| Formula | Space group | Case | measured | Theory | Result |
|---|---|---|---|---|---|
| Ba3 Fe2 O6 | I4/mmm, #139 | - | - | r2SCANh | V/N 15.5 Å^3/atom |
| Bi1 I1 O2 Ra1 | Cmcm, #63 | (0 1 0) facet | - | r2SCAN+rVV10 | E_vac − E_VBM 6.59 eV |
| tetragonal BaO2 | I4/mmm | - | - | r2SCANh | calculated E_gap 3.50 eV |
| theta-Al2O3 | C2/m | - | Al2O3 (hexagonal, R-3c): formation enthalpy = -1675 kJ/mol (298.15 K) | r2SCAN+rVV10 | formation energy from the elements -3.34 eV/atom |
| Hf1 N6 Zr5 | P6₃/mcm, #193 | - | - | DFT (PBEsol) | shear modulus G 179 GPa; modulus of elasticity in tension 439 GPa |
| Cr2GaC MAX phase | P63/mmc | - | bulk modulus = 188 GPa (powder, synchrotron XRD in a diamond anvil cell to 50 GPa) | DFT (PBEsol) | B0 191 GPa |
| Al4 Co1 Gd1 | Pmma, #51 | (2 1 1) facet | - | DFT (r2SCAN) | surface energy γ 1.49 J/m^2 |
| B1 Ti1 | Pnma, #62 | (2 1 0) facet | - | DFT (r2SCAN) | work function Φ 4.21 eV |
| BaGa(BO3)F2 | P63/m | - | - | the RPA on formation and cohesion (on r2SCAN's orbitals) | RPA cohesive energy 5.43 eV/atom; E_f (RPA) -3.06 eV/atom |
| Mg1 S2 Zn1 | Pna2₁, #33 | - | - | DFT (r2SCAN) | density 3.02 g/cm3; E_hull (compound itself excluded from the hull) 23 meV/atom; cohesive energy of the solid 3.58 eV/atom |
| Ca2GaSbS5 | Pnma | (110) surface | - | r2SCAN+rVV10 | surface energy γ 0.49 J/m^2 |
| Y2OsGa3 | Cm | double counting: fixed, bands: pbesol, kelvin: 600 | - | PBEsol+DMFT at 600 K with a fixed double counting, paramagnetic | Eg (DMFT, paramagnetic) 0.0 eV; mass renormalisation factor within DMFT 1.05; Sommerfeld parameter γ per f.u. in dynamical mean-field theory (DMFT) 9.6 mJ/(mol K²); maximum single-axis long-lived local moment of the paramagnetic phase from DMFT 0.10 μ_B; max. local √⟨m_z²⟩ (DMFT) 1.54 μ_B |
| Ti3Se | Cmcm | - | - | DFT (r2SCAN) | V/N 16.3 Å^3/atom |
| Al2 Be1 N4 Si1 | Pmn2₁, #31 | - | - | the RPA on formation and cohesion (on r2SCAN's orbitals) | E_f (RPA) -1.45 eV/atom; RPA cohesive energy 5.60 eV/atom |
| B12 H12 Rb2 | Fm-3, #202 | - | - | diffusion Monte Carlo on cohesion (with LDA's fixed nodes, against r2SCAN) | ΔE_coh (DMC − DFT) -0.05 eV/atom |
| Hf3Cr2Ga6 | Pmmn | (011) surface | - | DFT (r2SCAN) | work function Φ 4.34 eV |
| Ti5Ga2C3 | R-3m | - | - | DFT (r2SCAN) | V/N 12.9 Å^3/atom |
| Nb1 P1 | I4₁md, #109 | (1 1 0) facet | - | DFT (r2SCAN) | work function Φ 3.88 eV |
| Ba4Bi2O | I4mm | - | - | hybrid DFT (HSE06) | calculated E_gap 1.07 eV |
| Ga4 Sc1 V2 | I4/mmm, #139 | (1 0 1) facet | - | DFT (r2SCAN) | surface energy γ 1.52 J/m^2 |
| Ba2 Bi1 Sn2 | Immm, #71 | - | - | DFT (r2SCAN) | V/N 37.5 Å^3/atom |
| Ga3 In1 O6 | P-1, #2 | - | In0.5Ga1.5O3 (alloy, monoclinic beta-Ga2O3 type (dominant), C2/m): band gap = 4.55 eV (film) | hybrid DFT (HSE06) | calculated Eg (direct) 3.78 eV |
| Fe2TeO6 | P42/mnm | - | volume = 10.69 Å³/atom (diffraction) | r2SCAN+U | V/N 10.8 Å^3/atom |
| Hg1 Te4 Zn3 | Pmn2₁, #31 | start: r²SCAN, carriers: electrons | - | G0W0@r2SCAN, with spin-orbit coupling where it matters, averaged at 300 K, over all directions | average electron effective mass (G0W0) 0.10 m_0 |
| Ca4 K2 O21 Si8 | P-1, #2 | - | - | DFT (r2SCAN) | density 2.76 g/cm3; E_hull (compound itself excluded from the hull) -3 meV/atom; cohesive energy of the solid 6.16 eV/atom |
| Cd1 Fe4 Mg1 O8 | R3m, #160 | double counting: following, bands: pbesol, kelvin: 600 | - | PBEsol+DMFT at 600 K | DMFT fractional weight of one magnetic ion species in the states at the poorer gap edge 43 % |
| BaBeSiO4 | Cm | - | - | diffusion Monte Carlo on cohesion (with LDA's fixed nodes) | DMC cohesive energy 6.233 eV/atom |
| In2 O1 Ti6 | C2/m, #12 | - | - | r2SCAN+DMFT at 600 K with a fixed double counting, paramagnetic | Eg (DMFT, paramagnetic) 0.0 eV; mass renormalisation factor within DMFT 1.30; DMFT instantaneous local magnetic moment 1.625 μ_B; long-time local moment from DMFT 0.23 μ_B |
| V3Mo2B6 | Cmmm | (101) surface | - | DFT (r2SCAN) | surface energy γ 3.04 J/m^2 |
| double perovskite Cs₂NaYCl₆ | - | (2 1 0) facet | - | r2SCAN+rVV10 | surface energy γ 0.34 J/m^2 |
| Mo2 O6 Ta1 | P4₂/mnm, #136 | - | - | hybrid DFT (HSE06) | calculated Eg (direct) 1.18 eV |
| Al2 O7 Si2 | C2/c, #15 | - | - | r2SCAN+rVV10 | net spin moment 0.00 μB per atom |